First-principles data

- intermetallic Pd₃Cu [P3̄m1]: DFT (r2SCAN) (remark: the magnetic order is undecided) maximum atomic magnetic moment μ_max 0.19 μ_B, magnetic polarization J 0.09 T, Fermi-level spin polarization magnitude 8 %, energetic preference for ferromagnetism over the lowest-lying alternative ordering 1 meV per magnetic atom
- titanium iron silicide (TiFe₅Si₂) [P4/mmm], (101) surface: DFT (r2SCAN) surface energy γ 2.43 J/m²
- calcium magnesium vanadium oxide (Ca₄Mg₅V₆O₂₄) [I4₁22], (100) surface: DFT (r2SCAN) surface energy γ 1.05 J/m²
- zirconium ruthenium silicide (ZrRu₂Si₂) [I4/mmm], (001) surface, sites: 1: RPA, on RPBE's structures hydrogen adsorption energy in the random phase approximation -0.23 eV
- Cu2Mn4Ta4O15 [R-3c]: r2SCAN+U ρ 7.28 g/cm³, E_compound − E_competing phases 143 meV atom⁻¹
- titanium carbide (Ti₃C) [P3̄m1]: DFT (PBEsol) formation energy from the elements -0.47 eV/atom
- MnGeO₄ [Pnma]: r2SCAN+rVV10 formation energy from the elements -1.97 eV/atom
- (100)-oriented Pt₆Al₃Ge₂Si surface [P2₁]: BEEF-vdW, on RPBE's structures energy of adsorption E_ad of hydrogen at the BEEF-vdW level -0.04 eV, ΔE_CO* (BEEF-vdW) -0.95 eV, BEEF-vdW adsorption energy of H relative to that of CO 0.91 eV
- sodium silver aluminum fluoride (NaAgAl₂F₈) [Amm2]: DD-RSH-CAM with spin-orbit coupling computed band gap E_g 9.22 eV
- olivine-type BeAl₂O₄: hybrid DFT (HSE06) computed band gap E_g 8.34 eV; vs experiment: band gap = 9.0 eV (single crystal, 300 K, estimate from VUV reflection and luminescence excitation spectra)
- tantalum ruthenium carbide (TaRu₃C) [Pm3̄m]: DFT (r2SCAN) formation energy from the elements -0.08 eV/atom
- molybdenum sulfide (MoS₃) [Ama2]: hybrid DFT (HSE06) computed smallest direct band-gap energy E_g,dir 1.47 eV, computed band gap including spin-orbit coupling 1.43 eV
- thallium tungsten oxide (Tl₂WO₄) [C2/m], (100) surface: r2SCAN+rVV10 surface energy γ 0.23 J/m²
- Sb₂S₃ [R3̄m]: r2SCAN+D4 ρ 4.60 g/cm³, E_compound − E_competing phases 77 meV atom⁻¹; vs experiment: Sb2S3 (black, Pnma): density = 4.6 g/cm³ (298 K)
- HgCd2F6 [P-6]: a fit to the RPA's screening (on r2SCAN's bands) range-separation parameter μ 1.50 Å⁻¹
- Y2NiOs3Si4 [P-4m2]: DFT (r2SCAN) shear modulus 92 GPa, elastic modulus 234 GPa
- (11̄1)-oriented Zr₈Sn₁₅TcO₄₇F surface [P1]: DFT (r2SCAN) surface energy γ 1.17 J/m²
- (0001)-oriented PbCdTeO₆ surface [P312], atoms: as cut: band alignment in G0W0 (on r2SCAN's bands) G₀W₀ ionisation potential (IP) 6.29 eV, electron affinity χ at the G_0W_0 level 3.85 eV
- Zr5CN4 [R-3m], (01-12) surface: DFT (r2SCAN) surface energy γ 2.03 J/m²
- (022̄1)-oriented ordered Sr₀.₅Ca₀.₅HfO₃ surface [R3]: r2SCAN+rVV10 surface energy γ 1.73 J/m²
- ordered Mg₀.₅Hg₀.₅SiP₂ [I4̄]: r2SCAN+rVV10 shear modulus 41 GPa, elastic modulus 105 GPa
- Rb2Li2Cu2SeS2 [I-4m2]: hybrid DFT (HSE06) computed band gap E_g 1.99 eV
- iridium sulfide (Ir₃S₈) [R3̄]: DFT (r2SCAN) bulk modulus B_0 124 GPa
- Mg₃Sn₃O₆N₂ [R3̄m]: hybrid DFT (HSE06) computed band gap E_g 3.51 eV
- copper rhenium oxide (CuReO₄) [Pnma], (111) surface: r2SCAN+U+rVV10 surface energy γ 0.46 J/m²
- W₈Se₁₁S₁₄ [P3̄]: hybrid DFT (HSE06) computed smallest direct band-gap energy E_g,dir 1.49 eV
- Sr₇GeN₆ [Pbcn]: DFT (r2SCAN) ρ 4.87 g/cm³, E_compound − E_competing phases -12 meV atom⁻¹, atomization energy per atom 3.99 eV/atom
- Sr2Mn2O5 [Pbam]: r2SCAN+U ρ 5.35 g/cm³, E_compound − E_competing phases -20 meV atom⁻¹
- KBa₂CuB₁₂Se₂ [C222₁]: DFT (r2SCAN) ρ 4.48 g/cm³, atomization energy per atom 5.45 eV/atom
- cesium erbium arsenide (Cs₃ErAs₂) [Pccm]: DFT (r2SCAN) shear modulus 7 GPa, elastic modulus 18 GPa
- TiFeCo2 [P4/mmm], (103) surface: DFT (r2SCAN) surface energy γ 2.56 J/m²
- (101̄1)-oriented Pt₇AuO₁₅F surface [P3₁]: DFT (r2SCAN) surface energy γ 1.34 J/m²